Computed values

WPt2 in Cmcm, orthorhombic; r²SCAN; theoretical density 20.91 g/cm3; formation energy ΔE_cp relative to the most competing phases 16 meV/atom; cohesive energy (E_coh) 6.78 eV per atom; N(E_F) 0.50 per eV per atom
MoBe3 in P63/mmc; r²SCAN; formation enthalpy -0.1 eV per atom
IrSi in P213; r²SCAN; bulk modulus B_0 271 GPa
CaAlGeN3 in P21; G₀W₀@r2SCAN; computed E_g^QP (G₀W₀) 5.07 eV
ordered Mg0.25Zn0.75Po in P-43m, cubic; r2SCAN+rVV10; theoretical density 6.77 g/cm3; formation energy ΔE_cp relative to the most competing phases 17 meV/atom; cohesive energy (E_coh) 2.45 eV per atom
Cu3PSe3S in Pmn21; r²SCAN; theoretical density 5.21 g/cm3; formation energy ΔE_cp relative to the most competing phases -2 meV/atom; cohesive energy (E_coh) 3.45 eV per atom
epsilon-Ag3Sn in Pmmn; r2SCAN+rVV10; rigidity modulus 29 GPa; tensile modulus 80 GPa; vs lab value: Young's modulus 75 GPa (nanoindentation)
(0001) Pd3Au surface in P63/mmc, hexagonal; RPBE; DFT-RPBE adsorption energy E_ads of O 1.42 eV; ΔE_OH* (RPBE) 0.98 eV; E_ads(O) − E_ads(OH) (RPBE) 0.44 eV
WAs2O7 in P21/c, monoclinic, neutral V(O) defect; r²SCAN; M_tot(with vacancy) − M_tot(pristine) 0.00 Bohr magnetons
Cu7Hf16N16Se12 in R3m, rhombohedral; r²SCAN; formation enthalpy -1.5 eV per atom
SrVSi2O6 in C2/c, monoclinic; r2SCAN+U; rigidity modulus 67 GPa; tensile modulus 171 GPa
SrIrF6 in R-3, rhombohedral; r2SCAN+rVV10; formation enthalpy -2.7 eV per atom